Co3Ni4Pd (C2/m) by r²SCAN => G 83.6 GPa, Young modulus 221 GPa, Poisson's ratio σ 0.32, theoretical density 9.57 g/cc, bulk modulus under hydrostatic loading 203 GPa, A_U 2.6
TiNb5Pt2 (P-4m2) by r²SCAN => Im ε_inter at ħω = 0.5 eV 122, Im ε_inter at ħω = 0.75 eV 79, Im ε_inter at ħω = 1 eV 59, Im ε_inter at ħω = 1.25 eV 55, Im ε_inter at ħω = 1.5 eV 46, Im ε_inter at ħω = 2 eV 37
cubic Ho2O3 by r²SCAN => heat of formation -3.94 eV/atom; vs lab value: formation enthalpy -1883 kJ/mol, or -3.904 eV/atom (powder, 298.15 K, assessed combustion and solution calorimetry)
SrIr2Ga2B (P4/mmm), recoil-free γ-ray resonance absorption by iridium-193 by r²SCAN => isomer shift at Ir nuclei with respect to a metallic Ir absorber -0.45 mm/s
Ti2Nb3Mo2 (C2/m) by r²SCAN => modulus of the molybdenum nuclear quadrupole coupling e²Qq/h 2.28 MHz, highest Mo NQR frequency 0.671 MHz
LaTaO4 (I4_1/a) by HSE06 => computed E_g (direct) 6.53 eV, computed band gap in the presence of spin-orbit coupling 6.35 eV, computed minimum vertical band gap in the presence of SOC 6.51 eV
Ag7Zn2Ga3 (P2/m) by r²SCAN => mean Bader basin volume V_Bader of Ag 17.8 Å3, mean Bader basin volume V_Bader of Zn 14.7 Å3, mean Bader basin volume V_Bader of Ga 16.1 Å3
MgPd2ZnAl2 (P-3m1) by r²SCAN => width of the hyperbolic frequency range 0.00 eV, mean ε2 over 800–2500 nm (interband only, no Drude term) 26
ScAg8Al4 (I4/mmm) by r²SCAN => optical reflectivity R at 450 nm 52 %, optical reflectivity R at 550 nm 54 %, optical reflectivity R at 633 nm 58 %, optical reflectivity R at 650 nm 60 %
CaB4S7 (Pmn21) by HSE06 => computed E_g (direct) 3.82 eV, computed band gap in the presence of spin-orbit coupling 3.76 eV
C11H12N4S2 (P-1) by r2SCAN+rVV10 => n(S 3p) per atom summed over filled states 4.1, barycentre of the filled part of the S 3p band referenced to the valence band edge E_v -2.38 eV
Rh2ZrIn (Fm-3m) by r2SCAN + spin-orbit coupling => magnetization due to electron spin 0.08 T
BaSrF4 (I4_1/amd) by r²SCAN => average Bader charge of Ba 1.71 e, average Bader charge of Sr 1.73 e, average Bader charge of F -0.86 e
Ca2Mg4Zn (R-3m) by r²SCAN => heat of formation -0.06 eV/atom
Na2HgS2 (Pbca) by r2SCAN + spin-orbit coupling => magnitude of the valence-band spin splitting 0.00 meV, valence-band spin-splitting coefficient α 0.00 eV Å, conduction-band spin splitting Δ_c 0.00 meV, k-linear conduction-band spin-splitting coefficient 0.00 eV Å
clinoenstatite (MgSiO3) (P21/c) by GW (G0W0@r2SCAN) => computed band gap E_g 8.43 eV; vs lab value: MgSiO3 (enstatite, Pbca): band gap 8.8 eV (300 K, normal-incidence specular reflectance)